DFT results

compound & symmetry & case & method & remark & result & lab value \\
\hline
MnFeCo$_2$ & Imm2, #44 & -1.2% biaxial strain in the (001) plane & GGA-PBEsol & - & mean atomic volume 10.9 A^3/atom & - \\
TiC & P6$_3$/mmc, #194 & - & GFN1-xTB (tight binding) & - & mean atomic volume 11.6 A^3/atom & TiC (Fm-3m): volume = 10.13 Å³/atom (diffraction) \\
BP & P63/mmc & - & optB88-vdW & - & elastic modulus C$_{44}$ 8.43 GPa; Voigt-Reuss-Hill Poisson ratio ν$_{VRH}$ 0.234 & BP (F-43m): Poisson's ratio = 0.19 \\
AlCu & P-6m2, #187 & - & EAM (force field) & - & mean atomic volume 12.8 A^3/atom & AlCu (C2/m): volume = 14.03 Å³/atom (diffraction) \\
HfNb$_4$C$_5$ & R-3m, #166 & +2.4% biaxial strain in the (0001) plane & GGA-PBE & - & strain energy E$_s$ 22.61 meV atom⁻¹; average in-plane stress (tensile positive) 12.98 GPa & - \\
ordered Sn$_{0.2}$Si$_{0.8}$C & R3m, #160 & - & GGA-PBE & - & heat of formation 0.05 eV per atom & - \\
Ag$_2$PbSbI & P3m1, #156 & - & rev-vdW-DF2 & - & mean atomic volume 30.0 A^3/atom & - \\
CoRuAl$_2$ & P4/mmm, #123 & - & GGA-PBE & - & heat of formation -0.60 eV per atom & - \\
KBe$_2$BO$_3$F$_2$ & R32, #155 & - & mBJ & - & theoretical energy band gap 10.12 eV & optical gap = 8.45 eV (UV absorption edge) \\
V10Ge3Si3 & P-62m & - & WC & - & theoretical energy band gap 0.00 eV & - \\
LiNbO$_3$ & C2/m, #12 & - & LDA & - & theoretical energy band gap 3.34 eV & LiNbO3 (R3c): band gap = 4.19 eV (ultraviolet reflectivity) \\
Mo$_6$CoAg & Pm-3, #200 & +0.8% biaxial strain in the (001) plane & GGA-PBEsol & - & mean atomic volume 15.0 A^3/atom & - \\
BiSbSe3 & - & sheet, -1% biaxial strain in its plane & r²SCAN & doubtful & electron affinity χ 4.77 eV & - \\
Ag$_3$Sb & Pmmn, #59 & +1% biaxial strain in the (010) plane & PET-MAD-S 1.6 (machine-learned potential) & - & mean atomic volume 19.5 A^3/atom & unstrained Ag3Sb (Pmmn): volume = 19.03 Å³/atom (diffraction) \\
Ti$_3$Nb$_3$Al$_2$C$_4$ & P3m1, #156 & - & revPBE & doubtful: it includes the strain energy of another functional's geometry & heat of formation -0.73 eV per atom & - \\
NbW$_2$MoSe$_8$ & Imm2, #44 & - & GFN1-xTB (tight binding) & - & mean atomic volume 18.7 A^3/atom & - \\
ZrCl$_4$ & P2/c, #13 & +1.2% uniaxial strain along [100] & LDA & - & mean atomic volume 24.9 A^3/atom & unstrained ZrCl4 (P2/c): volume = 27.82 Å³/atom (diffraction) \\
YAlO$_3$ & Pnma, #62 & - & r²SCAN & - & mean atomic volume 10.2 A^3/atom & YAlO3 (P63/mmc): volume = 12.34 Å³/atom (diffraction) \\
SnPtS$_2$Se$_2$ & - & nanosheet, +2% uniaxial strain in its plane, at right angles to a shortest lattice vector & r²SCAN & doubtful & ionization potential (IP) 5.73 eV & - \\
InAl$_2$PAs$_2$ & Imm2, #44 & +1.2% biaxial strain in the (010) plane & GFN1-xTB (tight binding) & - & strain energy E$_s$ 2.285 meV atom⁻¹; average in-plane stress (tensile positive) 1.310 GPa & - \\
rutile GeO$_2$ & P4$_2$/mnm, #136 & +0.75% biaxial strain in the (001) plane & GGA-PBE & doubtful & average electronic part of the relative permittivity 4.596; directionally averaged long-wavelength refractive index 2.144 & unstrained GeO2 (P42/mnm): electronic permittivity = 4.4 (along c); unstrained GeO2 (crystalline, 6-coordinated Ge, P42/mnm): refractive index = 2.016 (at 589 nm, mean over crystal directions if anisotropic) \\
LaCeCu$_2$Sn$_2$ & P-3m1, #164 & +3% biaxial strain in the (11-20) plane & MACE-MPA-0 (machine-learned potential) & - & mean atomic volume 25.4 A^3/atom & - \\
C54 TiGe2 & Fddd & +1.5% uniaxial strain along [010], other dimensions held & MACE-MPA-0 (machine-learned potential) & - & strain energy E$_s$ 2.961 meV atom⁻¹; σ$_{uniaxial}$ (tensile > 0) 3.856 GPa & - \\
ordered Ba$_{0.5}$Ca$_{0.5}$FCl & R-3m, #166 & - & GGA-PBE & - & mean atomic volume 24.9 A^3/atom & - \\